Computed values

galena (PbS) in Fm-3m / DFT-PBEsol / volume: 26 Å³ per atom; vs experiment: volume 25.91 Å³/atom (150 K, diffraction)
Ga$_2$Al$_2$GeO$_8$ in C2/m / DFT-PBEsol / calculated band gap: 3.0 eV